DFT results

crystal & symmetry & case & method & remark & top optical phonon [cm⁻¹] & experiment \\
\hline
inverse perovskite Sc$_3$InN & - & -2.4% uniaxial strain along [110] & HSE06 & without LO-TO splitting & 505 & - \\
VTa$_3$CN$_3$ & P3m1, #156 & - & PBEsol & without LO-TO splitting & 693 & - \\
Pb1 S4 Si1 & I$\bar{4}$ & - & LDA & doubtful: it relaxed to a cell whose proportions differ from the given one's by over 8%; without LO-TO splitting & 529 & - \\
wurtzite-stannite Cu$_2$CdSiSe$_4$ & - & -1% uniaxial strain along [100] & PET-OMat-S (machine-learned potential) & without LO-TO splitting & 393 & - \\
ScInTe$_3$ (scandium indium telluride) & P2$_1$/m, #11 & - & PBEsol & without LO-TO splitting & 246 & - \\
Mg-Pd-In compound MgPd$_2$In & Fm$\bar{3}$m, #225 & on the lattice of TiPd2In & HSE06 & without LO-TO splitting & 252 & - \\
BaCdOSe & P6$_3$mc, #186 & - & PBEsol & without LO-TO splitting & 500 & - \\
Na$_2$AcYS$_4$ (sodium actinium yttrium sulfide) & P2/m, #10 & at 1.5 GPa & PBEsol & without LO-TO splitting & 277 & - \\
CsNaCaH4 & I4mm & - & r²SCAN & doubtful: it relaxed to a cell whose proportions differ from the given one's by over 8%; without LO-TO splitting & 1265 & - \\
BaO$_2$ (barium oxide) & Cmcm, #63 & - & PBEsol & without LO-TO splitting & 892 & BaO2 (I4/mmm): highest zone-centre phonon 843 cm⁻¹ (powder, Raman) \\
Sr$_2$AsI & R$\bar{3}$m, #166 & +3% uniaxial strain along [1-100], other dimensions held & r²SCAN & without LO-TO splitting & 151 & - \\
ordered Cd$_{0.75}$Zn$_{0.25}$O & P$\bar{4}$3m, #215 & - & MACE-MPA-0+D3(BJ) (machine-learned potential) & without LO-TO splitting & 490 & - \\
CoBiSe & Pmn21 & on the lattice of CoBiTe & PET-OMat-S (machine-learned potential) & without LO-TO splitting & 186 & - \\
Sc$_5$Nb$_2$O$_{12}$ (scandium niobium oxide) & C2/m, #12 & -0.5% biaxial strain in the (100) plane & r²SCAN & without LO-TO splitting & 793 & - \\
Na$_2$TeO$_4$ & I$\bar{4}$2m, #121 & - & PBEsol & without LO-TO splitting & 777 & - \\
SnPbGe$_4$S$_2$Te$_4$ & Cm, #8 & +3% biaxial strain in the (001) plane & r²SCAN & without LO-TO splitting & 224 & - \\
ScAgS$_2$ (scandium silver sulfide) & C2, #5 & - & r²SCAN & without LO-TO splitting & 320 & - \\
NiSnO$_2$ (nickel tin oxide) & P6$_3$/mmc, #194 & - & PET-OMat-S (machine-learned potential) & not the ground state; without LO-TO splitting & 616 & - \\
Pd4InGaAl4 & C2/m & -3% uniaxial strain along [001], other dimensions held & PBEsol & without LO-TO splitting & 347 & - \\
BaLaZn2Si2 & P-3m1 & -1% biaxial strain in the (0001) plane & HSE06 & without LO-TO splitting & 314 & - \\
AuGa & Pnma & - & HSE06 & doubtful: it relaxed to a cell whose proportions differ from the given one's by over 8%; without LO-TO splitting & 201 & - \\
gamma-FeSi$_2$ & - & - & PBEsol & without LO-TO splitting & 327 & - \\
In$_6$PAs$_3$Sb$_2$ & P3m1, #156 & - & PBEsol & without LO-TO splitting & 299 & - \\
Ti-Pt compound TiPt$_8$ & I4/mmm, #139 & - & GFN1-xTB (tight binding) & without LO-TO splitting & 159 & - \\